Computed values

ZrTiN2 [P4/mmm], -1.5% uniaxial strain along [001] by PBEsol -> density of states within about 0.2 eV of the Fermi level 0.414 states/eV per atom, mean Fermi velocity 7.386 10⁵ m/s
Cu1 Mn1 O2 [P-1, no. 2], -1.5% [001] uniaxial strain by PBE -> mean electron mass 0.94 m_e
Na1 Se2 Y1 [R-3m, no. 166] by PBE -> lowest optical phonon at the zone centre (negative if imaginary) 111.6 cm⁻¹
SrCaNb2O6 [P4/mmm] by PBEsol (remark: doubtful) -> density of states within about 0.2 eV of the Fermi level 0.243 states/eV per atom
TaRhS4, sheet by HSEsol -> electron affinity 5.37 eV
InGaZnO4 (indium gallium zinc oxide) [R3m, no. 160], +0.5% [11-20] uniaxial strain by PBE -> energy relative to the unstrained cell 0.120 meV/atom, uniaxial stress, positive in tension 0.738 GPa
ordered Hf0.5Zr0.5N [C2/m, no. 12], chemically ordered, C2/m by SevenNet-l3i5 (machine-learned potential) -> energy of formation -1.76 eV/atom
Pt5CoSi2Ge [Pm], +2% biaxial strain in the (001) plane by PBEsol -> longest distance from Co to its first shell of neighbours 2.401 Å, strain normal to the (001) plane -2.379 %
InSe (indium(II) selenide), two-dimensional (2D) nanosheet, ε_biax = -0.75% in plane by PBE+D3(BJ)+SOC -> electron affinity 4.47 eV
KTaO3 [Pm-3m], -0.8% biaxial strain in the (001) plane by MACE-MPA-0 (machine-learned potential) -> energy relative to the unstrained cell 2.254 meV/atom, mean in-plane stress, positive in tension -3.518 GPa
Mo3 Sn1 Te8, two-dimensional (2D) nanosheet by LDA (remark: doubtful) -> work function 4.79 eV
HfGeO4 (hafnium germanate) [I-4m2, no. 119] by LDA -> mean electron mass 0.51 m_e
SiGe [Imm2] by HSE06 -> calculated smallest direct gap 0.993 eV
Al2 Ga1 N2 P1 [P21, no. 4] by PBE -> calculated smallest direct gap 2.581 eV
hexagonal WO3 [P6/mmm] by r²SCAN -> hole mass (harmonic mean over directions) 1.872 m_e
CaTa2O6 (calcium metatantalate) [P42/mnm, no. 136] by PBEsol (remark: doubtful) -> mean electron mass 2.41 m_e
C3 O8 Ti1 [Cmmm, no. 65] by PBEsol (remark: doubtful) -> mean electron mass 1.21 m_e
HfNF [F-43m], -3.6% uniaxial strain along [111], other dimensions held by HSE06 -> calculated smallest direct gap 5.702 eV
MgCrO4 (magnesium chromate(VI)) [Cmcm, no. 63] by PBEsol -> lattice constant a 5.474 Å, lattice constant b 8.330 Å, lattice constant c 6.361 Å, density 3.212 g/cm³, mean distance to the nearest neighbour 1.713 Å, shortest distance from Mg to its first shell of neighbours 2.068 Å; vs experiment: a = 5.497, b = 8.368, c = 6.147 Å (diffraction, on the paper's own axes)
CrN (chromium(III) nitride) [I4/mmm, no. 139], -0.8% [110] uniaxial strain by PBE -> mean transverse strain 0.128 %
δ-Pd2Al3 [P-3m1, no. 164], biaxial ε_∥ = +1.5%, (11-20) plane by MEAM (force field) -> energy relative to the unstrained cell 3.545 meV/atom, mean in-plane stress, positive in tension 2.479 GPa
Br1 F5 Li6 [P2/m, no. 10] by rev-vdW-DF2 -> calculated smallest direct gap 3.038 eV
C3 Pt2 Si3 Sn2 [P3m1, no. 156], biaxial ε_∥ = -2.4%, (11-20) plane by r²SCAN -> density of states within about 0.2 eV of the Fermi level 0.206 states/eV per atom
cubic SrTiO3 [Pm-3m], -1% biaxial strain in the (001) plane by PET-OMAD-S (machine-learned potential) -> volume 11.6 Å³/atom; vs experiment: unstrained SrTiO3 (Pm-3m): volume = 11.85 Å³/atom (diffraction)
InAlS3 [Cm] by r²SCAN -> volume 21.1 Å³/atom
ordered Sc0.5Al0.5N [P4/mmm, no. 123], biaxial ε_∥ = +0.8%, (100) plane by PBEsol (remark: without LO-TO splitting) -> top optical phonon 612 cm-1
ScGe (scandium monogermanide) [Fm-3m, no. 225] by PET-MAD-S 1.6 (machine-learned potential) -> elastic constant C11 163.9 GPa, elastic constant C12 21.29 GPa, elastic constant C44 -12.06 GPa
BaC2 (barium dicarbide) [P6/mmm, no. 191] by r2SCAN+D3(BJ) (remark: doubtful) -> density of states within about 0.2 eV of the Fermi level 0.279 states/eV per atom
CsBaI3 [Pnma], -2.25% uniaxial strain along [001], other dimensions held by HSE06@PBE -> calculated band gap 4.67 eV
LuNbO4 (lutetium orthoniobate) [P-4m2, no. 115], external pressure of 16 GPa by r²SCAN -> lattice constant a 3.487 Å, lattice constant c 5.153 Å, density 8.797 g/cm³, mean distance to the nearest neighbour 2.059 Å, shortest distance from Nb to its first shell of neighbours 2.000 Å, longest distance from Nb to its first shell of neighbours 2.000 Å
N2 Ta1 V1 [P-6, no. 174] by r²SCAN (remark: doubtful: it includes the strain energy of another functional's geometry) -> energy of formation -1.29 eV/atom
Ti2SSe3 [P-3m1], P-3m1 order with 12% unlike pairs by vdW-DF-C09 -> volume 20.3 Å³/atom